Within HSE06, monoclinic KCsGeSe2S (C2/m) is found to have a computed band gap of 2.5 eV. Within r²SCAN, monoclinic WO5Se (Cc) is found to have an elastic constant (C44) of 43.6 GPa, an elastic constant (C55) of 48.3 GPa, an elastic constant (C66) of 20.8 GPa, an elastic constant (C15) of 10.9 GPa, an elastic constant (C25) of -9.4 GPa and an elastic constant (C35) of -34.6 GPa. tetragonal BiCu4SrP2 (P4/mmm) was studied in r²SCAN, where its mean Bader basin volume (Sr) equals 18.1 Å³, its mean Bader basin volume (Cu) equals 14.3 Å³, its mean Bader basin volume (Bi) equals 28.3 Å³ and its mean Bader basin volume (P) equals 22.0 Å³. triclinic C14H20O2 (P-1) was studied in r2SCAN+rVV10, where its electron mass (at 12° from a) equals 2.3 m_e, its electron mass (at 18° from the normal to the ab plane) equals 12 m_e and its electron mass (at 19° from b) equals 25 m_e. monoclinic Sb3Te2S2 (C2/m) was studied in r2SCAN+rVV10, where its states at Fermi level with spin-orbit coupling equals 0.25 per eV per atom. Within r2SCAN+rVV10, orthorhombic SnScAuTe3 (Cmcm) is found to have an interband ε2 (3 eV) of 17 and an interband ε2 (5 eV) of 7.0. tetragonal SnZn4Pd3La2 (P-4m2) was studied in r²SCAN, where its nearest neighbours (Pd–Zn) equals 2.52 Å, its nearest neighbours (Zn–Sn) equals 2.66 Å and its nearest neighbours (La–Zn) equals 3.26 Å. Zr4ON (C2/c) was studied in r²SCAN, where its plasma frequency equals 3.27 eV, its rms Fermi velocity equals 3.25 ×10⁵ m/s, its resistivity times mean free path equals 16.0 ×10⁻¹⁶ Ω m², its lowest plasma frequency equals 2.44 eV, its highest plasma frequency equals 3.72 eV and its resistivity times mean free path along best axis equals 13.5 ×10⁻¹⁶ Ω m². In experiments on SnMnTl2Te4 (I-42m), the volume is 31.72 Å³/atom (175 K, diffraction). tetragonal SnMnTl2Te4 (I-42m) was studied in r2SCAN+rVV10, where its volume equals 32 Å³/atom. Within r2SCAN+U, Bi2FeAlO6 (R3) is found to have a distance to the next valence band of its spin of 0.02 eV. Within r2SCAN+rVV10 shifted to the HSE06 gap, trigonal ThLiCsBr6 (P-31c) is found to have an onset of direct absorption at 1 per μm of 5.69 eV, a computed onset above band gap of 0.07 eV, an onset of direct absorption at 10 per μm of 5.80 eV, a direct absorption at 589 nm of 0.00 per μm and an efficiency of an ideal solar cell 0.5 μm thick by direct absorption of 0.0 %. Within r²SCAN, Y2Pt5Cu2Au (P4/mbm) is found to have a states at the Fermi level per eV per atom of its element (Y 4d) of 0.47, a states at the Fermi level per eV per atom of its element (Pt 5d) of 0.27, a states at the Fermi level per eV per atom of its element (Cu 3d) of 0.077 and a states at the Fermi level per eV per atom of its element (Au 5d) of 0.064.